DFT results

With B3PW91, we obtain for the point defect Ge_{Si}× (site 2 of 3) in Ge₄Si₃ (I4̄m2) (70-atom cell) a computed width of the largest electronic gap close to E_F of 1.405 eV and a computed gap between the highest occupied and lowest unoccupied levels of 1.405 eV.
Calculations on Ge₇Si (P2₁/m) with HSEsol yield a computed width of the largest electronic gap close to E_F of 0.509 eV and a computed gap between the highest occupied and lowest unoccupied levels of 0.509 eV.
Calculations on Cu substituting for In in InNbO4 (P2/c) (12.5% Cu) with DFT (PBEsol) yield a computed width of the largest electronic gap close to E_F of 2.353 eV and a computed gap between the highest occupied and lowest unoccupied levels of 0.521 eV.
Calculations on Rb at the K position in KAgCl₃ (C2/c) (1 of 6 replaced) with AM05 yield a computed width of the largest electronic gap close to E_F of 3.061 eV and a computed gap between the highest occupied and lowest unoccupied levels of 0.000 eV.
With r2SCAN meta-GGA, we obtain for the point defect v_{K}× in K₂BaMnV₂O₈ (P3̄m1) (28-atom cell) (remark: doubtful) a computed width of the largest electronic gap close to E_F of 0.794 eV.
With DFT-LDA, we obtain for Al substituting for Ge (site 2 of 2) in SnGe2SiSe8 (P2) (1 in 8) a computed width of the largest electronic gap close to E_F of 1.552 eV and a computed gap between the highest occupied and lowest unoccupied levels of 0.000 eV.
With HSE06 hybrid DFT, we obtain for the point defect V_{Ge}× (7-fold site) in Na₅GaGe₂ (P2₁/m) (32-atom cell) (remark: doubtful: a label or description may not fit the structure that was computed) a computed width of the largest electronic gap close to E_F of 0.433 eV and a computed gap between the highest occupied and lowest unoccupied levels of 0.000 eV.
Calculations on SnPSe₃ (P2₁/c) with r²SCAN0 yield a computed width of the largest electronic gap close to E_F of 3.255 eV and a computed gap between the highest occupied and lowest unoccupied levels of 3.255 eV. Measurements on SnPSe3 (P21/c) find a band gap of 1.73 eV (single crystal).
Calculations on In₂GaAs₃ (R3) with HSE12 yield a computed width of the largest electronic gap close to E_F of 0.759 eV and a computed gap between the highest occupied and lowest unoccupied levels of 0.759 eV.
With HSE06 hybrid DFT, we obtain for Au substituting for Cu (site 1 of 2) in kesterite Cu2ZnSnSe4 (I-4) (1 in 10) a computed width of the largest electronic gap close to E_F of 0.686 eV and a computed gap between the highest occupied and lowest unoccupied levels of 0.686 eV. As measured, undoped Cu2ZnSnSe4 (tetragonal, I-4) has a band gap of 1.0 eV.
With HSE06 hybrid DFT, we obtain for the point defect Sn_{Pb} (site 1 of 3) in SrPb₃Ti₄O₁₂ (Amm2) (1 in 6) a computed width of the largest electronic gap close to E_F of 2.804 eV and a computed gap between the highest occupied and lowest unoccupied levels of 2.804 eV.
With HSE06 hybrid DFT, we obtain for Ga3AlN4 (Pmm2) a computed width of the largest electronic gap close to E_F of 3.545 eV and a computed gap between the highest occupied and lowest unoccupied levels of 3.545 eV. Experiment gives Al0.25Ga0.75N (alloy) an optical gap of 4.2 eV (film, nanostructure, 10 K, approximate absorption edge, waveguide layer in GaN quantum dot heterostructure, photoluminescence excitation).
Calculations on a neutral Xe interstitial in Eu3GaO6 (Cmc21) (40-atom cell) with HSE06 hybrid DFT yield a computed width of the largest electronic gap close to E_F of 2.196 eV, a computed gap between the highest occupied and lowest unoccupied levels of 2.196 eV, a net spin magnetization integrated over the cell of 72 Bohr magnetons and a highest spin moment of any atom of 5.960 Bohr magnetons.
With HSE06 hybrid DFT, we obtain for Sr₂SnO₄ (P4₂/ncm) a computed width of the largest electronic gap close to E_F of 4.586 eV and a computed gap between the highest occupied and lowest unoccupied levels of 4.586 eV. In the lab, Sr2SnO4 (Cmce) shows an optical gap of 4.6 eV (roughly, at an unstated temperature, by optical absorption).
With RS-DDH, we obtain for the point defect Cd_{Zn} in chalcopyrite ZnSiAs₂ (I4̄2d) (1 in 8) a computed width of the largest electronic gap close to E_F of 1.561 eV and a computed gap between the highest occupied and lowest unoccupied levels of 1.561 eV. Experimentally, undoped ZnSiAs2 (chalcopyrite, I-42d) has a band gap of 1.74 eV (298 K, pseudodirect).
Calculations on Ca2Bi2Se5 (P-3m1) with N12-SX yield a computed width of the largest electronic gap close to E_F of 1.559 eV and a computed gap between the highest occupied and lowest unoccupied levels of 1.559 eV.
With HISS, we obtain for Cl substituting for Br (next to 6 K) in CsK2Br3 (P-3m1) (1 in 12) a computed width of the largest electronic gap close to E_F of 6.003 eV and a computed gap between the highest occupied and lowest unoccupied levels of 6.003 eV.
With HSE06 hybrid DFT, we obtain for the point defect Zn_{Tl} in ThTl₂Au₂Te₄ (C2/m) (1 in 8) a computed width of the largest electronic gap close to E_F of 0.778 eV and a computed gap between the highest occupied and lowest unoccupied levels of 0.000 eV.
With PBEsol0, we obtain for AgCuF6 (P312) a computed width of the largest electronic gap close to E_F of 2.961 eV, a computed gap between the highest occupied and lowest unoccupied levels of 2.961 eV and a highest spin moment of any atom of 1.242 Bohr magnetons.
With PBE0-1/3, we obtain for the point defect V_{Mn}× in AgMnO₂ (C2/m) (36-atom cell) (remark: not the ground state) a computed width of the largest electronic gap close to E_F of 1.105 eV, a computed gap between the highest occupied and lowest unoccupied levels of 0.000 eV, a net spin magnetization integrated over the cell of 29 Bohr magnetons and a highest spin moment of any atom of 3.852 Bohr magnetons. Experiment gives undoped AgMnO2 (C2/m) a band gap of 1.43 eV (powder, indirect optical transition).
Calculations on the point defect Oᵢ× in Cd₃HgSe₂Te₂ (Amm2) (32-atom cell) with DFT (PBEsol) yield a computed width of the largest electronic gap close to E_F of 0.215 eV and a computed gap between the highest occupied and lowest unoccupied levels of 0.215 eV.
With TPSSh, we obtain for Ta₃O₇F (Cmmm) a computed width of the largest electronic gap close to E_F of 3.135 eV and a computed gap between the highest occupied and lowest unoccupied levels of 3.135 eV.
With SCAN0, we obtain for the point defect As_{Se} (site 3 of 5) in HfZr₂SSe₅ (P3m1) (1 in 20) (remark: doubtful) a computed width of the largest electronic gap close to E_F of 0.845 eV, a net spin magnetization integrated over the cell of 0.000 Bohr magnetons and a highest spin moment of any atom of 0.000 Bohr magnetons.
Calculations on As substituting for Se in CsHg2InSe4 (I222) (1 in 16) with HSE06 hybrid DFT yield a computed width of the largest electronic gap close to E_F of 1.659 eV, a computed gap between the highest occupied and lowest unoccupied levels of 1.659 eV, a net spin magnetization integrated over the cell of 1 Bohr magnetons and a highest spin moment of any atom of 0.481 Bohr magnetons.
Calculations on the point defect Au_{Cd} in Na₂CdGe₂S₆ (Cc) (1 in 4) with DFT (PBEsol) yield a computed width of the largest electronic gap close to E_F of 1.417 eV and a computed gap between the highest occupied and lowest unoccupied levels of 0.145 eV.
With HSE06 hybrid DFT, we obtain for Cs₂SrMgBr₆ (Fm3̄m) a computed width of the largest electronic gap close to E_F of 5.221 eV and a computed gap between the highest occupied and lowest unoccupied levels of 5.221 eV.
With PBE0-1/3, we obtain for the point defect V_{Si}× in Ca₃Fe₃Si₂SbO₁₄ (P321) (46-atom cell) (remark: not the ground state; doubtful) a computed width of the largest electronic gap close to E_F of 3.109 eV, a computed gap between the highest occupied and lowest unoccupied levels of 3.109 eV, a net spin magnetization integrated over the cell of 26 Bohr magnetons and a highest spin moment of any atom of 4.107 Bohr magnetons.
With HSE06+D3(BJ), we obtain for InGa₃Se₄ (P6₃mc) a computed width of the largest electronic gap close to E_F of 1.535 eV and a computed gap between the highest occupied and lowest unoccupied levels of 1.535 eV.
Calculations on Sb substituting for S in Li2PbSnS2Se2 (C2) (1 in 8) with optB88-vdW (remark: doubtful) yield a computed width of the largest electronic gap close to E_F of 0.502 eV.
With HSEsol, we obtain for the point defect Na_{Si} in SiO₂ (P6₃22) (1 in 12) (remark: doubtful: the cell's symmetry or starting geometry may have kept it from a lower structure) a computed width of the largest electronic gap close to E_F of 4.527 eV and a computed gap between the highest occupied and lowest unoccupied levels of 0.766 eV. In experiments on undoped SiO2 (phase not stated), the band gap is 9.0 eV (300 K).
Calculations on the point defect Ge_{O} (site 3 of 3) in hexagonal perovskite Ba₅Ta₄O₁₅ (1 in 15) with PBEsol0 (remark: doubtful) yield a computed width of the largest electronic gap close to E_F of 1.240 eV, a net spin magnetization integrated over the cell of 0.222 Bohr magnetons and a highest spin moment of any atom of 0.071 Bohr magnetons. Experimentally, undoped Ba5Ta4O15 (hexagonal layered perovskite, P-3m1) has an optical gap of 3.97 eV (powder, 298 K, UV-vis diffuse reflectance).
Calculations on the point defect Se_{Ag} in stannite Ag₂ZnSnS₄ (1 in 10) with HSE06 hybrid DFT (remark: doubtful: the cell isn't fully relaxed) yield a computed width of the largest electronic gap close to E_F of 0.614 eV, a computed gap between the highest occupied and lowest unoccupied levels of 0.440 eV, a net spin magnetization integrated over the cell of 1 Bohr magnetons and a highest spin moment of any atom of 0.182 Bohr magnetons.